Calculated properties

[r²SCAN] cubic KZnCl3 in Pm-3m: average volume per atom = 23.6 Å^3/atom
[HSE06] triclinic Na2Ba2UO2S4 in P-1, uniaxial strain ∥ [001]: +2.4%: average volume per atom = 23.7 Å^3/atom [experiment: unstrained Na2Ba2UO2S4 (P-1): volume 22.92 Å³/atom (100 K, diffraction)]
[LDA] AlAsS4 in I-4: average volume per atom = 21.9 Å^3/atom
[r²SCAN] trigonal LaIrBiO6 in P-31c: average volume per atom = 14.8 Å^3/atom
[r²SCAN] orthorhombic Cs2Ca2H2Cl3F in Cmcm: average volume per atom = 25.6 Å^3/atom
[r²SCAN] perovskite SrFeO3: average volume per atom = 11.3 Å^3/atom
[PBEsol] hexagonal VCo6Ge6 in P6/mmm: average volume per atom = 12.3 Å^3/atom
[PBEsol] trigonal PdAu3Sn6 in P3m1: average volume per atom = 23.1 Å^3/atom
[PBEsol] Ti4CrFe3 in P4/mmm: average volume per atom = 12.7 Å^3/atom
[r²SCAN] monoclinic Cd4HgTe2Se3 in Cm, under biaxial strain of +1.5% in the (100) plane: average volume per atom = 32.0 Å^3/atom
[HISS] monoclinic Hf2CoGe in P2_1/m: average volume per atom = 17.2 Å^3/atom
[r²SCAN+D3(BJ)] trigonal HfNbPtS6 in P3m1, uniaxial strain ∥ [11-20]: -1%: average volume per atom = 20.0 Å^3/atom